Sr5Ca3Si4 [Pm]; HSE; calculated band gap 0.83 eV
NaSr₂GdTe₄ [I4/mmm]; HSE; calculated band gap 2.12 eV
V₄C₂N [C2/c], spin polarisation off; r²SCAN; calculated band gap 0.00 eV
Li₂CrO₄ [Fd3̄m]; r²SCAN+U; calculated band gap 2.54 eV
CaSiN₂ [Ima2]; r²SCANh; calculated band gap 3.38 eV; vs experimental value: CaSiN2 (Pbca): optical gap 4.5 eV (at an unstated temperature, by diffuse reflectance)
Cs₂CdZnAs₂ [P6̄m2]; HSEsol; calculated band gap 0.37 eV
Mn₃NiH₆ [R3̄m]; r²SCAN; calculated band gap 0.00 eV
NaYVO4 [P-421m]; r²SCAN+U; calculated band gap 1.40 eV
Cu₄SiO₄ [I4̄m2]; HSE; calculated band gap 2.43 eV
CaPd3Al2 [Imma], no spin; r²SCAN; calculated band gap 0.00 eV
Na2SiO3 [Cmc21]; r²SCAN; calculated band gap 4.64 eV
MgVO2 [R-3m]; HSE; calculated band gap 3.17 eV
PdVSiO₅ [Cmme]; r²SCAN+U; calculated band gap 1.02 eV
KBeAs [P6̄m2]; r²SCAN; calculated band gap 1.30 eV
GeMo₂Si₃N₈ [Pm]; HSE; calculated band gap 2.02 eV
KNaBa₂F₆ [Fm3̄m]; HSE; calculated band gap 7.54 eV
LaTaO4 [I41/a]; HSE; calculated band gap 6.41 eV
PbMgO3 [R3c]; HSE; calculated band gap 2.07 eV
LiMnRe₃O₁₂ [Pm]; PBE+U; calculated band gap 3.64 eV
Li₃GaBr₄ [Pm3̄m]; r²SCAN+rVV10; calculated band gap 0.81 eV
LaY₂GaO₆ [P2₁]; HSE; calculated band gap 5.14 eV
NaTlF₄ [Cmmm]; HSE; calculated band gap 4.67 eV
2H-AlP; DD-RSH-CAM; calculated band gap 2.87 eV; vs experimental value: AlP (F-43m): band gap 2.52 eV (0 K, indirect)
Rb₂TeSe₄ [C2/m]; an optimally tuned hybrid with spin-orbit coupling; calculated band gap 1.94 eV
NaPd₃Si₂ [Imm2]; r²SCAN; calculated band gap 0.00 eV
cubic perovskite AgNiF₃; r²SCAN; calculated band gap 1.49 eV
EuSi(PO₄)₂ [C2/m]; HSE; calculated band gap 3.87 eV
InOCl [Pmmn]; HSE; calculated band gap 4.01 eV
SrMg₄SiSb₂ [R3̄m]; HSE; calculated band gap 0.96 eV
NaBaCeBiO₆ [F4̄3m]; HSE; calculated band gap 3.58 eV
BaI₂O₆ [C2/c]; GGA-PBE; calculated band gap 3.79 eV
Re₄CoOsIr₂ [Amm2]; r²SCAN; calculated band gap 0.00 eV